DFT results

HSE06 predicts that monoclinic ZrGaKSe4 (C2/m) has a volume per atom of 30.2 Å³ per atom.

r²SCAN predicts that orthorhombic Sn2InCuCo2Ta2Ti (Imm2) has a volume per atom of 17.5 Å³ per atom.

r2SCAN+rVV10 predicts that orthorhombic IrSbS (Pmn21) has a volume per atom of 19.2 Å³ per atom. In experiments on IrSbS (Pca21), the volume is 18.23 Å³/atom (diffraction).

r2SCAN+U gives orthorhombic CrAgO4 (Cmcm) a volume per atom of 14.2 Å³ per atom.